We ran DFT-PBE on BaSrHf2O6 [P4/mmm] (at 7.5 gigapascals) and found that its atomic volume is 14.0 A^3/atom.

When WVS2Se2 [P3m1] is calculated with rev-vdW-DF2, the atomic volume is 18.9 A^3/atom.

When CSi3 [R3m] is calculated with PET-OMAD-S (machine-learned potential), the atomic volume is 14.5 A^3/atom.

We ran MACE-MPA-0 (machine-learned potential) on HfNbO4 [C2/m] and found that its atomic volume is 13.6 A^3/atom.

We ran PBE+D3(BJ) on SnPtSSe3 [P3m1] (remark: doubtful: it relaxed to a cell whose proportions differ from the given one's by over 8%) and found that its atomic volume is 21.9 A^3/atom.

When GeSn3S5Se3 [Pm] (under biaxial strain of -0.8% in the (001) plane) is calculated with PET-MAD-S 1.6+D3(BJ) (machine-learned potential), the atomic volume is 23.0 A^3/atom.

When wurtzite AlP [P63mc] is calculated with DFT-r2SCAN, the atomic volume is 20.6 A^3/atom.

When unstrained BN (P63/mmc) is measured, the volume is 9.04 Å³/atom (diffraction). We ran optB88-vdW on boron nitride (BN) [P6_3/mmc] (under biaxial strain of +1.2% in the (0001) plane) and found that its atomic volume is 9.2 A^3/atom.